First-principles data

[r²SCAN] BaV2O6 [P-31m]: formation energy = -2.75 eV/atom; vs expt.: BaV2O6 (C222): formation enthalpy = -2280 kJ/mol (298 K, thermochemical tables)